Computed values

compound, space group, system, method, remark, result, expt.
TiN, P-6m2, on the lattice of MoN, PET-OMat-S (machine-learned potential), without LO-TO splitting, maximum zone-center phonon frequency (no LO-TO splitting) 426 cm-1, -
tetragonal BaSi2, I41/amd, -, WC, -, computed band gap Eg 0.00 eV, BaSi2 (Pnma): band gap = 1.3 eV
rhombohedral ordered In0.6Al0.4Sb0.4As0.6, R3m, -, SevenNet-l3i5 (machine-learned potential), -, minimum optical phonon frequency ω_min at the Γ point (imaginary modes negative) 28.00 cm-1, -
Ca4AsSeSCl, I-4m2, +1% uniaxial strain along [100], GGA-PBEsol, -, minimum optical phonon frequency ω_min at the Γ point (imaginary modes negative) 88.92 cm-1, -
CaLaZr2O6, R32, -, GGA-PBEsol, -, E_form -3.29 eV/atom, -
hexagonal Zr2N2Se, P63/mmc, "+1% biaxial strain in the (0001) plane, other dimensions held", HSE06, -, computed band gap Eg 1.15 eV, -
Zr2Zn3In, Pmm2, -, r²SCAN, -, ρ 7.468 g cm⁻³; mean nearest-neighbour distance 2.626 angstrom; unit-cell edge length a 3.257 angstrom; b lattice parameter 4.382 angstrom; cell length c 7.687 angstrom; average of the 3 shortest interatomic distances from the In site 2.610 angstrom, -
hexagonal ordered Ge0.5Sn0.5, P-6m2, on the lattice of SiSn, HSE06, -, computed Eg^dir 0.208 eV, -
monoclinic ordered K0.5Na0.5H2N, Pm, -, r²SCAN, -, highest zone-center phonon frequency of the computed cell 3466 cm-1, -
orthorhombic La2AlSi, Amm2, -, r²SCAN, -, unit-cell edge length a 4.137 angstrom; b lattice parameter 4.607 angstrom; cell length c 11.61 angstrom; ρ 4.997 g cm⁻³; mean nearest-neighbour distance 2.897 angstrom, -
cubic ordered Sc0.75Al0.25N, Pm-3m, +4.5% biaxial strain in the (001) plane, HSE06, -, computed band gap Eg 1.40 eV, -
MgWRu2, P4/mmm, -, PET-OMat-S (machine-learned potential), -, atomic volume 15.2 Å³ per atom, -
beta-NbH, -, -, WC, -, DOS within ~0.2 eV of EF 0.288 states/eV per atom; mean carrier speed at the Fermi energy 6.176 10⁵ m/s, -
CsInBr3, Imm2, -, GGA-PBEsol, -, E_form -1.34 eV/atom, -
Sr2NCl, P63/mmc, -, r²SCAN, without LO-TO splitting, maximum zone-center phonon frequency (no LO-TO splitting) 453 cm-1, -
trigonal Sc3Zn2Ga, P-3m1, -0.8% biaxial strain in the (0001) plane, HSE06, -, atomic volume 18.5 Å³ per atom, -
tetragonal Rh5Au, P4/mmm, on the lattice of Pt5Au, PET-OMat-S (machine-learned potential), -, minimum optical phonon frequency ω_min at the Γ point (imaginary modes negative) 52.77 cm-1, -
CsRbLi2Hg2Se4, Cmm2, -, r²SCAN, -, computed Eg^dir 2.469 eV, -
rhombohedral NaFe2IO6, R3, -, vdW-DF2, -, largest atomic spin magnetic moment 3.656 μB, -
rhombohedral ordered Cd0.5Mg0.5S0.5Se0.5, R3m, +1.5% biaxial strain in the (0001) plane, r²SCAN, -, atomic volume 26.2 Å³ per atom, -
rhombohedral MgSnPAs, R3m, -, LDA, -, E_form -0.24 eV/atom, -
hexagonal ScNb3Zr2, P-62m, -, HSE06, doubtful: it includes the strain energy of another functional's geometry, E_form 0.24 eV/atom, -
tetragonal CaMgRh2N2, P4/mmm, -, AM05, doubtful: it includes the strain energy of another functional's geometry, E_form -0.37 eV/atom, -
rhombohedral SnHg2Zn2Te5, R3m, -, r²SCAN, -, E_form -0.27 eV/atom, -
orthorhombic Sc2ZrN, Immm, -, HSE06, -, E_form -0.98 eV/atom, -
monoclinic MgCd2Zn3S6, Cm, -, MACE-MPA-0+D3(BJ) (machine-learned potential), -, minimum optical phonon frequency ω_min at the Γ point (imaginary modes negative) 44.03 cm-1, -
hexagonal CaYB4, P6/mmm, -, BEEF-vdW, -, minimum optical phonon frequency ω_min at the Γ point (imaginary modes negative) 179.3 cm-1, -
orthorhombic CuInNO, Pmc21, -, LDA, -, DOS within ~0.2 eV of EF 0.558 states/eV per atom, -
orthorhombic ordered Sr2Si0.5Ge0.5O4, F222, +0.75% shear strain between [100] and [001], PET-OMat-S (machine-learned potential), -, energy difference ΔE with respect to the unstrained lattice 0.081 meV atom⁻¹; shear stress 0.228 GPa, -
HfZrCoNi, Amm2, -1% biaxial strain in the (001) plane, PET-OMat-S (machine-learned potential), without LO-TO splitting, maximum zone-center phonon frequency (no LO-TO splitting) 215 cm-1, -
2H-WSe2, P63/mmc, -, r2SCAN+D3(BJ), without LO-TO splitting, maximum zone-center phonon frequency (no LO-TO splitting) 311 cm-1, highest zone-centre phonon = 310 cm⁻¹ (resonant Raman scattering)
RbAuS, Cmcm, -, PET-OMat-S (machine-learned potential), doubtful: it relaxed to a cell whose proportions differ from the given one's by over 8%, E_form -0.79 eV/atom, -